{"compound": "w-BN", "space_group": "P6_3mc, hexagonal", "method": "RPBE", "remark": "doubtful: it includes the strain energy of another functional's geometry", "ΔE_f [eV per atom]": -1.2, "measured": "formation enthalpy = -263.2 kJ/mol (powder, 298.15 K, fluorine bomb calorimetry)"}